Calculated properties

DD-r²SCANH predicts that SrTeF₆ (C2/m) has a computed bandgap energy of 8.36 eV. r²SCAN-L gives GaNi₄Pt₄ (I4/mmm) a computed bandgap energy of 0.00 eV. HISS predicts that Cu₂PdY₃ (P4/mmm) has a computed bandgap energy of 0.00 eV. HSE03+SOC predicts that Sr2MgAg (P4/mmm) has a computed bandgap energy of 0.00 eV. HSE03 predicts that the (110) surface plane of Ni₅PdFe₄ (Pmmm) (thickness t = 8.2 Å) has a computed bandgap energy of 0.00 eV. DFT-HSE06 gives RhMo₂Ta₃ (Cmmm) a computed bandgap energy of 0.00 eV. HISS gives the (100) surface plane of VTiO₄ (Pmma) (thickness t = 7.6 Å) a computed bandgap energy of 0.00 eV. HSE06+D3(BJ) gives a 2D slab of Ni₅AsTe₂ (I4/mmm) (1 monolayer) a computed bandgap energy of 0.00 eV. DFT-HSE06 predicts that the (101) surface of CaCl2 (P42/mnm) (10.4 Å film) has a computed bandgap energy of 6.29 eV. Measurements on bulk CaCl2 (Pnnm) find a band gap of 10.5 eV (single crystal, XPS and quantum yield). DFT (LDA) predicts that the (100) surface plane of In₄PAs₂Sb (I4̄2m) (thickness t = 15.4 Å) has a computed bandgap energy of 0.00 eV. DFT-HSE06 gives In₂PdRhLa (P4/nmm) a computed bandgap energy of 0.00 eV. DFT-r2SCAN gives Na2Lu2SO3 (C2) (remark: doubtful: the cell's symmetry or starting geometry may have kept it from a lower structure) a computed bandgap energy of 4.00 eV. HSE06+D3(BJ) gives a 2D slab of NbSeTe (R3m) (1 monolayer) a computed bandgap energy of 0.00 eV. DFT-PBEsol predicts that the (110) surface plane of Hf₂Sc₂N₃ (C2/m) (thickness t = 9.1 Å) has a computed bandgap energy of 0.00 eV. PBEsol+DMFT predicts that the (11-20) surface of NaLiCuF6 (P312) (10.1 Å film) has a computed bandgap energy of 0.00 eV. DFT-r2SCAN gives NbTaV₂O₈ (Immm) (remark: doubtful: the run may have ended in a false, metastable or unconverged electronic or spin state) a computed bandgap energy of 0.00 eV. DFT-HSE06 gives the (101̄0) surface plane of ordered Sn₀.₅Ge₀.₂₅Si₀.₂₅ (P3̄m1) (11.0 Å thick hydrogen-passivated film) a computed bandgap energy of 0.00 eV. DFT-HSE06 predicts that La4YSn3 (I4/mcm) has a computed bandgap energy of 0.00 eV. DFT-HSE06 gives a (0001) film of Rh2Co (about 13 Å thick ({111} on the underlying cubic axes), with Ag for the outermost Rh) a computed bandgap energy of 0.00 eV. DFT-PBEsol gives BiAcLi₂RbSb (C2/m) a computed bandgap energy of 0.71 eV. DFT (LDA) predicts that Cu₂AuAgF₁₂ (C2) has a computed bandgap energy of 0.00 eV. DFT-PBEsol predicts that the (100) surface plane of Ga₂NbTa₂ (P4/mbm) (thickness t = 6.8 Å) has a computed bandgap energy of 0.00 eV. DFT-HSE06 predicts that LiCaInF6 (P3) has a computed bandgap energy of 6.80 eV. DFT-r2SCAN predicts that the (100) surface plane of AuNb₈ (I4/mmm) (thickness t = 19.3 Å) has a computed bandgap energy of 0.00 eV. DFT-HSE06 predicts that the (110) surface plane of cubic NaO₃Cl (thickness t = 9.3 Å) has a computed bandgap energy of 6.55 eV. DFT-HSE06 predicts that the (110) surface plane of Hg₂Rb₄O (C2/m) (thickness t = 12.3 Å) has a computed bandgap energy of 0.00 eV. DFT-PBEsol gives the (001) surface plane of Ir₄BaGe₆ (I4̄2m) (thickness t = 9.0 Å) a computed bandgap energy of 0.00 eV. BEEF-vdW predicts that Ru₆Mn₃CrNb₂ (C2/m) has a computed bandgap energy of 0.00 eV. r²SCAN+SOC predicts that the (110) surface plane of RhNb₃ (Fm3̄m) (thickness t = 6.8 Å) has a computed bandgap energy of 0.00 eV. In experiments on bulk RhNb3 (Pm-3n), the band gap is 0 eV (a metal, no gap). DFT-HSE06 predicts that a (10-10) film of YNb2B6 (about 14 Å thick ({11-20} on the underlying hexagonal axes)) has a computed bandgap energy of 0.00 eV. DFT-PBEsol gives InAg₂Au (I4̄m2) a computed bandgap energy of 0.00 eV. DFT-PBEsol predicts that ZnK₂Cs₂Sb₂ (R3̄m) has a computed bandgap energy of 0.98 eV.